When K₂Ni₇O₁₄ [#148] is calculated with r²SCAN+U+rVV10, the maximum on-site magnetic moment is 1.62 Bohr magnetons, the spontaneous magnetization is 0.00 T and the energy change from FM to the most stable non-FM ordering is -4 meV per magnetic atom.
We ran HSE on K₂PdS [#63] and found that its V/N is 25 Å3/atom.
We ran r²SCAN on V₂RuAu [#129] and found that its maximum on-site magnetic moment is 1.44 Bohr magnetons, its spontaneous magnetization is 0.00 T, its spin polarization ratio at the Fermi energy (absolute value) is 0.00 % and its energy change from FM to the most stable non-FM ordering is -36 meV per magnetic atom.
When Sr₅Pt₂Zn₅ [#12] is calculated with r²SCAN, the V/N is 27 Å3/atom.
When NiCu2Be2 [I4/mmm] is calculated with r²SCAN, the modulus of rigidity (G) is 80 GPa and the elastic modulus (E) is 207 GPa.
We ran r²SCAN on IrPt₄ [#166] and found that its ΔHf is 0.0 eV/atom.
We ran r²SCAN+U on CsCuMo₃O₁₀ [#62] and found that its V/N is 15 Å3/atom.
We ran r²SCAN on the (12-31) surface of V₂W [#164] and found that its surface energy is 3.3 J/m^2.
We ran r²SCAN on HfGe2 [P4/nmm] and found that its D_calc is 9.63 g/cm³, its signed distance to the hull of all other phases (positive above) is 189 meV atom⁻¹, its crystal binding energy relative to isolated atoms is 5.00 eV/atom and its total DOS at the Fermi energy is 0.58 per eV per atom.
When the (110) surface of Mn₃Al₂Si₃O₁₂ garnet is calculated with r²SCAN, the ionization potential (IP) is 4.8 eV.
When MgFe₇Sc₁₅InS₃₂ [#160] is calculated with r²SCAN, the V/N is 21 Å3/atom.
When Ir₂Al [#10] is calculated with r²SCAN, the B0 is 285 GPa.
We ran r²SCAN on ordered In₁.₅Ga₀.₅Ge₅N₈ [#1] and found that its V/N is 12 Å3/atom.
We ran r²SCAN+rVV10 on Cs3Ca2F7 [I4/mmm] and found that its B0 is 47 GPa.
When the (20-1) surface of V₇S₈ [#12] is calculated with RPBE, the DFT (RPBE) adsorption energy for N* is -1.02 eV.
When Ca₆RhCu₅As₆ [#189] is calculated with HSE, the total magnetic moment per atom is 0.0 μ_B/atom.
We ran r²SCAN on the (0001) surface of MoGe2 [P6222] (slab: large) and found that its r²SCAN ΔE_ads(H) is -0.38 eV, its r²SCAN ΔE_ads(S) is -1.40 eV and its hydrogen adsorption energy minus sulfur adsorption energy with the r2SCAN meta-GGA functional is 1.02 eV.
When Ta₂Ru₂SnTe [#122] is calculated with r²SCAN, the total magnetic moment per atom is 0.0 μ_B/atom.
We ran r²SCAN+D4 on CuGa2O3(OH) [Pmn21] and found that its V/N is 10 Å3/atom.
We ran r²SCAN on the (210) surface of tungsten semicarbide [#58] and found that its surface energy is 2.9 J/m^2.
We ran r²SCAN+U ΔSCF, scaled to measurement on La(SeO₃)F [#14] and found that its estimated lowest 4f→5d absorption energy of Ce³⁺ is 3.94 eV.
We ran r²SCAN on Hᵢ in Tm₂ZrNi₂ [#58] (remark: 4f moments left out) and found that its interstitial hydrogen binding energy is 1.04 eV, its relaxation volume Ω_rel of an interstitial hydrogen atom is 0.9 Å3 and its difference in total cell magnetic moment (with minus without one interstitial H atom) is 0.00 Bohr magnetons.
We ran r²SCAN+rVV10 on the (011) surface of Sc₂TiO₅ [#63] and found that its surface energy is 1.2 J/m^2.
When Ta8Nb8InSe6S [Pmm2] is calculated with r²SCAN+rVV10, the ΔHf is -0.6 eV/atom.
We ran r²SCAN+rVV10 on ordered Ta₀.₅Nb₀.₅O₂F [#59] and found that its V/N is 15 Å3/atom.
We ran r²SCAN on HfRuIrIn [#131] and found that its ΔHf is -0.7 eV/atom.
We ran a learned potential, on a structure that the potential relaxed and DFT didn't on W₄BeB₄ [#63] and found that its V_MLIP (MLIP-relaxed geometry, not DFT-relaxed) is 9.93 Å3/atom, its MLIP formation energy (MLIP-relaxed structure, no DFT relaxation) is -0.292 eV/atom and its ML-potential decomposition energy (negative if stable, structure relaxed by the potential and not by DFT) is 45 meV atom⁻¹.
We ran r²SCAN on BaYGaTaN3 [Cmcm] and found that its V/N is 18 Å3/atom.
We ran r²SCAN on neutral V_O in KBa₄Sr₃Ir₄Ta₄O₂₄ [#215] (oxygen chemical potential at its upper limit) and found that its formation energy E_f is 4.4 eV.
We ran PBE0 on strontium monoaluminate [#11] and found that its calculated bandgap energy is 7.2 eV. As measured, SrAl2O4 (P21) has a band gap of 6.5 eV.
When Fe₂AlGeSi [#51] is calculated with r²SCAN, the ΔHf is -0.1 eV/atom.
When full-Heusler Fe2TiGe [Fm-3m] (compare: mixture) is calculated with RPBE, the GGA-RPBE atomic volume is 12.37 Å3/atom and the ΔEf (RPBE) is -0.414 eV/atom.